[PBE+D3(BJ)] InGaSeTe in Pm: lattice constant a = 7.030 Å, unit-cell edge length b = 4.044 Å, lattice parameter c = 8.607 Å, volumetric mass density = 5.513 g/cc, average nearest-neighbour interatomic distance = 2.587 Å, lattice angle β of the conventional cell = 105.7 degrees
[LDA] PbSn3Ba4S8 in P1: m_h* (harmonic average over directions) = 0.414 mₑ, BaSnS2–BaPbS2 mixing energy (P21/c endmembers as reference) = 3.647 meV atom⁻¹
[PET-OMAD-S+D3(BJ) (machine-learned potential)] InSc5N6 in C2/m: arithmetic mean of the Voigt and Reuss shear moduli = 146.4 GPa, Young's modulus E in the Hill approximation = 354.5 GPa
[HSE06@PBE] SiSe2 (silicon(IV) selenide) in C2/c, As_Se, substituted fraction x = 1/24 (remark: doubtful): calculated largest gap near E_F = 1.227 eV; vs measured: undoped SiSe2 (phase not stated): band gap = 2.4 eV
[PBE+D3(BJ)] Al4GaSb5 (100) in Imm2, film thickness 4.3 Å: electron affinity (EA) = 3.4 eV
[r2SCAN] Zr2HfN3 in Immm, C_N (site 1 of 2), doped with 6.67% carbon: lattice constant a = 3.229 Å, unit-cell edge length b = 4.566 Å, lattice parameter c = 9.724 Å, avg. dopant–NN distance (6 neighbors) = 2.262 Å, relative change in mean atomic volume = 0.592 %
[PBE] Zn5MgO6 in Cm, Cu_Zn (site 5 of 5), substituted fraction x = 1/15: cell spin magnetic moment = 1 μB, highest spin moment of any atom = 0.561 μB
[r2SCAN] diamond cubic elemental silicon (001), slab thickness 10.9 Å, H-passivated: ionization potential = 5.2 eV
[PBEsol] NbC (columbium carbide) in I4/mmm: ρλ along the c-axis = 7.055 10⁻¹⁶ Ω m²
[PET-OMAD-S (machine-learned potential)] SnCu2Au in Cmcm (remark: without LO-TO splitting): highest Γ-point phonon frequency = 186 cm⁻¹
[HSE03] Zn2MgO3 in P3m1: calculated largest gap near E_F = 2.721 eV, calculated energy gap between occupied and unoccupied states = 2.721 eV; vs measured: Zn2MgO3 (alloy, P63mc): band gap = 3.99 eV (film, optical transmission)
[PBEsol] MoWSe4, sheet (remark: doubtful: the cell and its end members may not have kept one structure): ΔE_mix vs. isostructural 2D MoSe2 and 2D WSe2 = -1.661 meV atom⁻¹
[PBE] MoW (010) in Cmmm, film thickness 6.7 Å (remark: doubtful): D(E) averaged from about 0.2 eV below to about 0.2 eV above E_F = 0.924 states/eV per atom
[MACE-MPA-0 (machine-learned potential)] SnGeTe2 (110) in P4/mmm, film thickness 12.2 Å: surface energy σ = 0.1 J/m²
[CHGNet 0.3.0 (machine-learned potential)] alpha-divanadium pentoxide (010), film thickness 5.8 Å: surface energy σ = 0.5 J/m²
[r²SCAN+D3(BJ)] 3R-MoS2 in R3m, sheet, 1 layer: average nearest-neighbour interatomic distance = 2.402 Å, vertical height h between the lowest and highest atoms = 3.110 Å, lattice constant a = 3.171 Å
[PBE+D3(BJ)] SnGe2Si3P6, sheet: ionization potential = 5.6 eV
[PBE] Co3NiSiGe in Pm: lattice constant a = 4.998 Å, unit-cell edge length b = 3.754 Å, lattice parameter c = 7.182 Å, lattice angle β of the conventional cell = 90.68 degrees
[PBEsol] B1 titanium(IV) carbide: volume = 10 Å^3/atom; vs measured: volume = 10.13 Å³/atom (diffraction)
[LDA] SnNiCoSi (110) in P4mm, film thickness 6.8 Å: calculated band gap = 0.0 eV
[PBEsol] rhombohedral GeSe in R3m, (11-20) surface, 9.8 Å film: average nearest-neighbour interatomic distance = 2.520 Å, slab thickness between the outermost nuclei = 7.663 Å, minimum interatomic distance = 2.428 Å
[r2SCAN] Si2GeSn in R3m, Ga_Sn, substituted fraction x = 1/7: D(E) averaged from about 0.4 eV below to about 0.4 eV above E_F = 0.109 states/eV per atom
[PBE] Al2B3N5 in Cm: calculated largest gap near E_F = 2.559 eV, calculated energy gap between occupied and unoccupied states = 2.559 eV
[PBE+D3(BJ)] MoZrS4 in R3m, Hf_Zr, substituted fraction x = 1/4: substitution energy E_sub = 0.0 eV